First-principles data

crystal, symmetry, functional, shear modulus [GPa], Young's modulus [GPa], experimental value
Mn3Pd, P-4m2, DFT (r2SCAN), 47, 123, -
GeVO(PO4), P-1, r²SCAN+U, 46, 101, -
Fe7Al, Pm-3, DFT (r2SCAN), 63, 165, -
Co7Ge, Cmce, DFT (r2SCAN), 58.7, 160, -
Fe3TcO8, C2, DFT (r2SCAN), 46, 114, -
BNO4, Pbcm, r²SCAN+rVV10, 16, 41, -
CoTiO3, R3c, r²SCAN+U, 77, 204, -
CoPd3S, R-3c, DFT (r2SCAN), 43, 116, -
CdPb2As2, R-3m, r²SCAN+rVV10, 19, 50, -
Fe(OH)3·H2O, R3, r²SCAN+U+rVV10, 31, 77, -
FeNi2, Immm, DFT (r2SCAN), 85, 225, -
chalcopyrite CdGeP2, I-42d, DFT (r2SCAN), 39, 99, -
T′-Nd2CuO4, I4/mmm, DFT (r2SCAN), 68, 178, -
Ti5Si4, Pnma, DFT (r2SCAN), 101, 248, "Ti5Si4 (P41212): Young's modulus = 241 GPa (polycrystal, nanoindentation at 50 mN)"
Ta2MoFe6, P6_3/mmc, DFT (r2SCAN), 112, 282, -
RbZnSb, P4/nmm, r²SCAN+rVV10, 12, 30, -
CuCd3Os4O13F, Cm, r²SCAN+U, 84, 217, -
Fe7(BF4)F20, P1, r²SCAN+U, 30, 64, -
Sr2LaCo3O8, Pbcm, r²SCAN+U, 61, 160, -
Fe2GaVO6, R3, r²SCAN+U, 84, 224, -
Bi2PoTe2, R-3m, r²SCAN+D4, 17, 42, -
MnAlB, Cmcm, DFT (r2SCAN), 106, 249, -
TiTa3C4, Pm-3m, DFT (r2SCAN), 235, 568, -
NiSiB2O6, C2/c, r²SCAN+U, 137, 340, -
Zr3O, P6_222, DFT (r2SCAN), 66, 170, -
LiGeSe, P-3m1, r²SCAN+rVV10, 18, 46, -
SrLa5Ni2N6, P4mm, DFT (r2SCAN), 53, 137, -
CsFeO2, Pna2_1, r²SCAN+U, 18, 47, -
LuCuO3, Pnma, r²SCAN+U, 70, 183, -
BaCaPb2Sn2, P-3m1, DFT (r2SCAN), 18, 46, -
CaMn2Fe14O24, C2/m, r²SCAN+U, 72, 187, -
Sr2MoO4, Pccn, r²SCAN+U, 39, 106, -